Calculated properties

orthorhombic ordered Na2S0.5Se0.5 in Amm2 | r2SCAN+D3(BJ) | atomic volume 20.6 A^3/atom
monoclinic Hf2Zr2AuCu in C2/m, biaxial ε∥ = -3%, (010) plane | PBEsol | atomic volume 18.8 A^3/atom
W3VS2Se6 in Pm | PBE+D3(BJ) | atomic volume 19.0 A^3/atom
tetragonal ordered Zr0.25Ti0.75O2 in P-4m2 | rigid-ion Morse (force field) | atomic volume 12.2 A^3/atom
C14 Laves phase TiFe2 | EAM (force field) | atomic volume 13.3 A^3/atom [expt.: volume 13.00 Å³/atom (diffraction)]
tetragonal germanium monoxide (GeO) in P4/nmm, under 1.5 GPa | LDA | atomic volume 12.7 A^3/atom
SrPd2Ge2 in I4/mmm | LDA | atomic volume 19.1 A^3/atom
trigonal Mg2ZnO3 in P-3m1, biaxial ε∥ = -0.8%, (0001) plane | r²SCAN | atomic volume 9.3 A^3/atom